First-principles data

Calculations on EuIn2Ir4Ge4 in I-42m, #121 with DFT-HSE06 (remark: doubtful) yield a theoretical energy band gap of 0.5 eV. Experimentally, EuIn2Ir4Ge4 (I-42m) has a band gap of 0.26 eV (optical). Calculations on the Ti_Al defect in Heusler NbRu2Al (1 of 8 replaced) with WC yield a near-Fermi-level density of states (DOS, window half-width ≈ 0.4 eV) of 0.231 states/eV per atom. With DFT-PBEsol, we obtain for the Zr_Ti defect in Ti2VAu in P4_2/mmc, #131 (1 of 16 replaced) a near-Fermi-level density of states (DOS, window half-width ≈ 0.4 eV) of 1.020 states/eV per atom. Calculations on the Ti_Hf^{0} defect (site 1 of 3) in Hf5Ti2C7 in P-1, #2 (cell size N_atoms = 42) with DFT-PBEsol yield a near-Fermi-level density of states (DOS, window half-width ≈ 0.4 eV) of 0.158 states/eV per atom. With DFT-r2SCAN, we obtain for the (010) surface of Cu2GeS2Se in Imm2 (16.8 Å film) a γ_surf of 0.4 J/m^2. Calculations on the La2Ag2O5(100) surface in C2/m, #12 (12.3 Å thin film) with DFT-PBEsol (remark: doubtful) yield an electron work function of 4.8 eV. With DFT-r2SCAN, we obtain for InAlBP3 in Imm2, #44 a hole eff. mass (directional harmonic avg.) of 0.274 m_0, a modulus of rigidity (Hill average) of 54.05 GPa, a Young's modulus (Voigt–Reuss–Hill average) of 136.5 GPa, a Poisson's ratio (Voigt–Reuss–Hill average) of 0.263 and a theoretical Vickers hardness (H_v, empirical model) of 8.161 GPa. Calculations on LiCaGaF6 in P312 with r²SCAN+D3(BJ)-ATM+SOC yield an effective mass of electrons of 0.61 m_0.